DFT results

Ba2Zn4Al2SiGe (#38) by vdW-DF3-opt2 → volume 21.4 Å³/atom
SnPtS2TeSe (C2/m), +1.2% uniaxial strain along [010] by rVV10 → volume 24.6 Å³/atom
PtIn2 (#225) by LDA+SOC → volume 20.9 Å³/atom; vs lab value: volume 21.37 Å³/atom (diffraction)
antifluorite Mg2Si, -1% biaxial strain in the (001) plane by PET-MAD-S 1.6 (machine-learned potential) → volume 20.8 Å³/atom; vs lab value: unstrained Mg2Si (Fm-3m): volume 21.22 Å³/atom (diffraction)
Ga2AlN2P (#156), -2% biaxial strain in the (11-20) plane by r²SCAN → volume 13.4 Å³/atom
Na2ZnCl4 (Cmmm) by BEEF-vdW → volume 24.5 Å³/atom
Cd3SnSe4 (#121), +1% uniaxial strain along [100] by GGA-PBEsol → volume 30.3 Å³/atom
wurtzite InAs by PET-OMAD-S (machine-learned potential) → volume 28.3 Å³/atom; vs lab value: InAs (F-43m): volume 27.79 Å³/atom (diffraction)
ordered Si0.5Sn0.25Ge0.25 (#9), +1% uniaxial strain along [001] by SevenNet-0 (machine-learned potential) → volume 24.6 Å³/atom
MoNi4 (#87), +3% biaxial strain in the (001) plane by GGA-PBEsol → volume 11.5 Å³/atom; vs lab value: unstrained MoNi4 (I4/m): volume 11.66 Å³/atom (diffraction)
Cs2Hg3Sn2S8 (#2) by HSE12s → volume 31.7 Å³/atom
Ge3N4 (#159), +3.6% biaxial strain in the (11-20) plane by DFT-LDA → volume 12.6 Å³/atom
HfZrNb2Ge2 (I4mm) by PET-MAD-S 1.6 (machine-learned potential) → volume 18.5 Å³/atom
Cs2SnCl3Br (#107) by r²SCAN → volume 39.3 Å³/atom
TiAl3-type Pd3In (I4/mmm), -1% biaxial strain in the (110) plane by r2SCAN+SOC → volume 15.9 Å³/atom
Na2SnCl5F (Cm) by SevenNet-0 (machine-learned potential) → volume 25.0 Å³/atom